DFT results

1. Ni2Se in R-3m, rhombohedral: r2SCAN+rVV10 E_f -0.10 eV/atom
2. Hf5Sc2O13 in P1, triclinic: r2SCAN meta-GGA E_f -3.77 eV/atom
3. UNi3O6 in Cmc2_1, orthorhombic: r2SCAN+rVV10 max. atomic moment 1.59 μB, μ_0M_s 0.00 T, ferromagnetic stabilization energy relative to the lowest competing magnetic order -2.5 meV per magnetic atom
4. Mn3Cu4LaO12 in R-3, rhombohedral: DFT (PBE) V/N 9.9 Å^3/atom
5. Ga2TeSe4 in I4/m, tetragonal: r2SCAN meta-GGA calculated electronic band gap 1.76 eV
6. Ag3NaS2 in C2/m, monoclinic: r2SCAN+rVV10 calculated electronic band gap 0.63 eV
7. BiSbAs2 in R3m, rhombohedral: r2SCAN meta-GGA rigidity modulus 24 GPa, Young's modulus 59 GPa
8. CsFeH3 in Pm-3m: r2SCAN meta-GGA V/N 13.9 Å^3/atom
9. Rb2CsF6 in C2/m, monoclinic: PBE0 magnetization M 0.11 Bohr magnetons per atom
10. AgBiP2Se6 in P-31c: r2SCAN+rVV10 energy released on O2 uptake 5.80 eV per molecule, gravimetric O2 uptake in the first step 11.3 %
11. CrScS3 in R-3, rhombohedral: r2SCAN meta-GGA E_f -1.55 eV/atom
12. Ru2EuP2 in I4/mmm, tetragonal: r2SCAN meta-GGA rigidity modulus 61 GPa, Young's modulus 149 GPa
13. K3RuO4 in I-42m: r2SCAN meta-GGA ρ 3.07 g cm⁻³, energy relative to competing phases 71 meV atom⁻¹, cohesive energy 3.94 eV/atom
14. PdNiCo2Mn4 in P4/mmm, tetragonal: r2SCAN meta-GGA V/N 12.7 Å^3/atom
15. double perovskite barium manganese tungstate, species: CO2: r2SCAN+U energy released on CO2 uptake 1.40 eV per molecule, gravimetric CO2 uptake in the first step 7.2 %
16. AuCsS in Cmcm, orthorhombic: r2SCAN, on the structure from r2SCAN+rVV10, of the electrons alone refractive index from the r2SCAN meta-GGA 2.073, r2SCAN birefringence 0.460
17. Sn6SiO8 in P63mc: r2SCAN meta-GGA E_f -1.68 eV/atom
18. P2Cl6O in P-1, triclinic: r2SCAN+D4 E_f -1.08 eV/atom
19. Rh5NiSc2B2 in P4/mbm, tetragonal: r2SCAN meta-GGA max. atomic moment 1.00 μB, μ_0M_s 0.15 T, magnitude of the spin polarization at the Fermi level 8 %, ferromagnetic stabilization energy relative to the lowest competing magnetic order 25 meV per magnetic atom
20. Zn2SrP2 in Pnma, orthorhombic: r2SCAN meta-GGA calculated electronic band gap 0.94 eV; vs expt.: Zn2SrP2 (P-3m1): band gap 1.7 eV (powder, diffuse reflectance)
21. Cl in Cmce: HSE06 hybrid DFT calculated min. direct gap 3.80 eV
22. Ag2Rb6OS in Fm-3m, cubic: HSE06 hybrid DFT calculated electronic band gap 1.51 eV
23. Na2MnPdF6 in P21/c: r2SCAN+U V/N 12.8 Å^3/atom
24. RhSn2 in I4/mcm: DFT (PBE) E_f -0.38 eV/atom